Computed values

We ran LAK on a CaGaGeH(11$\bar{2}$0) slab [P3m1, No. 156] (10.4 Å film) and found that its E$_{vac}$ − E$_{CBM}$ is 3.63 eV. We ran DFT (r2SCAN) on neutral antisite Cr on the Si sublattice (Cr$_{Si}$) in a sheet of chromium silicon telluride (30-atom cell) (remark: doubtful) and found that its E$_{vac}$ − E$_{CBM}$ is 5.10 eV. When an ordered In$_{0.5}$Al$_{0.5}$Bi(11$\bar{2}$0) slab [R$\bar{3}$m, No. 166] (4.3 Å film) is calculated with DFT-LDA, the E$_{vac}$ − E$_{CBM}$ is 4.48 eV. When an Al$_{2}$GaSb$_{3}$(11$\bar{2}$0) slab [P3m1, No. 156] (4.4 Å film) is calculated with HSE06@PBE, the E$_{vac}$ − E$_{CBM}$ is 3.48 eV. When a two-dimensional crystal of ordered W$_{0.5}$Mo$_{0.5}$O$_{3}$ [Pmn2$_{1}$, No. 31] (1 layer) is calculated with r2SCAN0 (remark: doubtful), the E$_{vac}$ − E$_{CBM}$ is 6.54 eV. We ran PBE0@PBE on a (110) film of GaSb (about 11 Å thick) and found that its E$_{vac}$ − E$_{CBM}$ is 3.50 eV. We ran HSE06@PBE on a two-dimensional crystal of Bi$_{3}$SbTe$_{6}$ and found that its E$_{vac}$ − E$_{CBM}$ is 4.09 eV. When a two-dimensional crystal of GaInSeTe [R3m, No. 160] (3 layers) is calculated with optB88-vdW (remark: doubtful), the E$_{vac}$ − E$_{CBM}$ is 4.87 eV. When the (010) surface plane of demicheleite-(I) (bismuth sulfoiodide) (6.2 Å film) is calculated with PBE+D3, the E$_{vac}$ − E$_{CBM}$ is 3.77 eV. In the lab, BiSI (Pnma) shows an electron affinity of 4.3 eV (film, nanostructure, UPS ionisation energy minus optical gap). We ran revPBE on the (11-20) surface of In3AsSb2 [P3m1] (6.8 Å film) and found that its E$_{vac}$ − E$_{CBM}$ is 4.16 eV. When a Ga$_{2}$InO$_{6}$Sc(10$\bar{1}$0) slab [P$\bar{3}$m1, No. 164] (5.7 Å film) is calculated with PBE+rVV10L, the E$_{vac}$ − E$_{CBM}$ is 4.57 eV. We ran HSEsol on an AgHfRbTe$_{3}$(010) slab [P2$_{1}$/m, No. 11] (4.2 Å film) and found that its E$_{vac}$ − E$_{CBM}$ is 3.54 eV. We ran rev-vdW-DF2 on a two-dimensional crystal of α-germanium selenide (2 layers) and found that its E$_{vac}$ − E$_{CBM}$ is 3.73 eV. In experiments on GeSe (Pnma), the electron affinity is 4.27 eV (ionisation energy less the band gap). We ran RPBE on a rock-salt lead telluride(001) slab (13.1 Å film) and found that its E$_{vac}$ − E$_{CBM}$ is 3.34 eV. In the lab, PbTe (Fm-3m) shows an electron affinity of 4.6 eV. We ran DFT (PBEsol) on the (11-20) surface of NaSnP [P63mc] (5.9 Å film) and found that its E$_{vac}$ − E$_{CBM}$ is 2.93 eV. When the (110) surface of BNbO4 [I41/amd] (8.7 Å film) is calculated with WC, the E$_{vac}$ − E$_{CBM}$ is 5.14 eV. We ran optB86b-vdW on a B-tantalum pentoxide(001) slab (8.0 Å film) and found that its E$_{vac}$ − E$_{CBM}$ is 5.47 eV. When Ta2O5 (phase not stated) is measured, the electron affinity is 3.3 eV. When a BrKO$_{3}$(11$\bar{2}$0) slab [R3m, No. 160] (5.9 Å film) is calculated with PBE+D4, the E$_{vac}$ − E$_{CBM}$ is 2.37 eV. We ran r2SCAN+D3(BJ) on a two-dimensional crystal of Br$_{3}$Cd$_{4}$Cl$_{2}$I$_{3}$ (remark: doubtful) and found that its E$_{vac}$ − E$_{CBM}$ is 3.61 eV. We ran DFT-LDA on a two-dimensional crystal of boron nitride [P$\bar{6}$m2, No. 187] (2 layers) (remark: doubtful) and found that its E$_{vac}$ − E$_{CBM}$ is 1.86 eV. Measurements on BN (cubic, F-43m) find an electron affinity of -0.3 eV. When a NaCl-type sodium iodide(110) slab (6.8 Å film) is calculated with DFT (PBEsol), the E$_{vac}$ − E$_{CBM}$ is 2.44 eV. Experimentally, NaI (Fm-3m) has an electron affinity of 1.5 eV. We ran DFT-LDA on the (100) surface of Ag2GeS3 [Cmc21] (11.7 Å film) and found that its E$_{vac}$ − E$_{CBM}$ is 4.78 eV. When a sheet of MgSbSe3 [R-3] (1 layer) is calculated with PBE+D3(BJ), the E$_{vac}$ − E$_{CBM}$ is 4.83 eV. We ran DFT (PBEsol) on an ordered Si$_{0.5}$Ge$_{0.5}$(0001) slab [R$\bar{3}$m, No. 166] (12.8 Å film, hydrogen-capped) and found that its E$_{vac}$ − E$_{CBM}$ is 3.64 eV.